{"formula": "purple plague (AuAl2)", "sg": "Fm-3m", "expt.": "Debye temperature 297 K (CaF2 type, calorimetric, from 1.4-4.2 K heat capacity, low-temperature calorimetry)", "xc": "PET-OMAD-S (machine-learned potential)", "Poisson's ratio (Hill average)": 0.340, "longitudinal speed of sound in a polycrystal [km/s]": 4.414, "transverse speed of sound in a polycrystal [km/s]": 2.171, "elastic Debye temperature [K]": 276.7}
{"formula": "ZnSe (zinc selenide)", "case": "at a pressure of 4 GPa", "expt.": "ZnSe (F-43m) at ambient pressure: longitudinal speed of sound 4.37 km/s, transverse speed of sound 2.46 km/s, Debye temperature 276 K; ZnSe (zinc blende, F-43m) at ambient pressure: Poisson's ratio 0.28", "xc": "PBEsol", "Poisson's ratio (Hill average)": 0.348, "longitudinal speed of sound in a polycrystal [km/s]": 4.623, "transverse speed of sound in a polycrystal [km/s]": 2.233, "elastic Debye temperature [K]": 270.2}
{"formula": "CaO (calcium oxide)", "expt.": "Poisson's ratio 0.223 (rock salt, 273 K, Hill average of single-crystal constants, ultrasonic pulse), longitudinal speed of sound 8.211 km/s (rock salt, single crystal, 298 K, Hill average from single-crystal constants, ultrasonic pulse), transverse speed of sound 4.932 km/s (rock salt, 298 K, Hill average of single-crystal constants, ultrasonic pulse), Debye temperature 674.4 K (rock salt, 298 K, from elastic constants, Hill average, pulse ultrasonics)", "xc": "PBEsol", "Poisson's ratio (Hill average)": 0.219, "longitudinal speed of sound in a polycrystal [km/s]": 8.069, "transverse speed of sound in a polycrystal [km/s]": 4.840, "elastic Debye temperature [K]": 667.6}
{"formula": "cubic GaPd", "sg": "P213", "xc": "PBEsol", "Poisson's ratio (Hill average)": 0.337, "longitudinal speed of sound in a polycrystal [km/s]": 4.822, "transverse speed of sound in a polycrystal [km/s]": 2.391, "elastic Debye temperature [K]": 327.4}
{"formula": "rock-salt scandium phosphide", "xc": "PBEsol", "Poisson's ratio (Hill average)": 0.235, "longitudinal speed of sound in a polycrystal [km/s]": 7.470, "transverse speed of sound in a polycrystal [km/s]": 4.394, "elastic Debye temperature [K]": 552.0}
{"formula": "half-Heusler lithium zinc nitride", "xc": "LDA", "Poisson's ratio (Hill average)": 0.207, "longitudinal speed of sound in a polycrystal [km/s]": 7.291, "transverse speed of sound in a polycrystal [km/s]": 4.431, "elastic Debye temperature [K]": 695.2}
{"formula": "rock-salt LiBr", "sg": "Fm-3m", "case": "at 15 GPa", "expt.": "LiBr (Fm-3m) at ambient pressure: Poisson's ratio 0.256 (298 K, isotropic value quoted from compiled elastic data), longitudinal speed of sound 3.62 km/s (298 K), transverse speed of sound 2.07 km/s (at 298 K); LiBr (NaCl structure, Fm-3m) at ambient pressure: Debye temperature 249 K (298 K, from elastic constants)", "xc": "PBEsol", "Poisson's ratio (Hill average)": 0.273, "longitudinal speed of sound in a polycrystal [km/s]": 5.550, "transverse speed of sound in a polycrystal [km/s]": 3.100, "elastic Debye temperature [K]": 416.9}
{"formula": "antifluorite potassium telluride", "xc": "PBEsol", "Poisson's ratio (Hill average)": 0.292, "longitudinal speed of sound in a polycrystal [km/s]": 3.022, "transverse speed of sound in a polycrystal [km/s]": 1.639, "elastic Debye temperature [K]": 154.3}
{"formula": "B1 barium sulfide", "xc": "PBEsol", "Poisson's ratio (Hill average)": 0.265, "longitudinal speed of sound in a polycrystal [km/s]": 4.282, "transverse speed of sound in a polycrystal [km/s]": 2.422, "elastic Debye temperature [K]": 253.3}
{"formula": "Rh (rhodium)", "expt.": "Poisson's ratio 0.26 (polycrystal, 295 K), longitudinal speed of sound 6190 m/s (fcc, 293 K), transverse speed of sound 3470 m/s, or 3.47 km/s, Debye temperature 480 K (low-temperature value)", "xc": "PBEsol", "Poisson's ratio (Hill average)": 0.248, "longitudinal speed of sound in a polycrystal [km/s]": 6.514, "transverse speed of sound in a polycrystal [km/s]": 3.771, "elastic Debye temperature [K]": 523.4}
{"formula": "NaCl-type lutetium nitride", "xc": "PBEsol", "Poisson's ratio (Hill average)": 0.176, "longitudinal speed of sound in a polycrystal [km/s]": 5.692, "transverse speed of sound in a polycrystal [km/s]": 3.569, "elastic Debye temperature [K]": 496.9}
{"formula": "cubic calcium fluoride", "case": "at a pressure of 8 GPa", "expt.": "CaF2 (cubic, Fm-3m) at ambient pressure: Poisson's ratio 0.29 (polycrystal, 293 K); CaF2 (fluorite, Fm-3m) at ambient pressure: longitudinal speed of sound 6.667 km/s (298 K, Hill average of single-crystal constants, pulse ultrasonic), transverse speed of sound 3.664 km/s (298 K, Hill average of single-crystal constants, pulse ultrasonic), Debye temperature 474 K (calorimetric)", "xc": "PBE", "Poisson's ratio (Hill average)": 0.323, "longitudinal speed of sound in a polycrystal [km/s]": 7.184, "transverse speed of sound in a polycrystal [km/s]": 3.675, "elastic Debye temperature [K]": 523.3}
{"formula": "orthorhombic W2TaNb", "sg": "Cmm2", "xc": "PBEsol", "Poisson's ratio (Hill average)": 0.335, "longitudinal speed of sound in a polycrystal [km/s]": 4.840, "transverse speed of sound in a polycrystal [km/s]": 2.409, "elastic Debye temperature [K]": 316.1}
{"formula": "zinc-blende ZnS", "expt.": "Poisson's ratio 0.29 (sphalerite, CVD material), longitudinal speed of sound 5.38 km/s (sphalerite, isotropic polycrystalline average), transverse speed of sound 2.56 km/s (sphalerite), Debye temperature 315 K (cubic, 300 K)", "xc": "PBEsol", "Poisson's ratio (Hill average)": 0.307, "longitudinal speed of sound in a polycrystal [km/s]": 5.466, "transverse speed of sound in a polycrystal [km/s]": 2.883, "elastic Debye temperature [K]": 358.1}
{"formula": "rock-salt magnesium sulfide", "xc": "PBE", "Poisson's ratio (Hill average)": 0.216, "longitudinal speed of sound in a polycrystal [km/s]": 7.402, "transverse speed of sound in a polycrystal [km/s]": 4.455, "elastic Debye temperature [K]": 561.2}
{"formula": "iron pyrite (FeS2)", "case": "at a pressure of 20 GPa", "expt.": "FeS2 (Pa-3) at ambient pressure: Debye temperature 645 K (from Debye-type fit to thermal expansion); FeS2 (pyrite, Pa-3) at ambient pressure: Poisson's ratio 0.15 (isotropic polycrystalline average), longitudinal speed of sound 8.4 km/s, transverse speed of sound 5.18 km/s (isotropic polycrystalline average)", "xc": "PBEsol", "Poisson's ratio (Hill average)": 0.221, "longitudinal speed of sound in a polycrystal [km/s]": 9.527, "transverse speed of sound in a polycrystal [km/s]": 5.700, "elastic Debye temperature [K]": 831.0}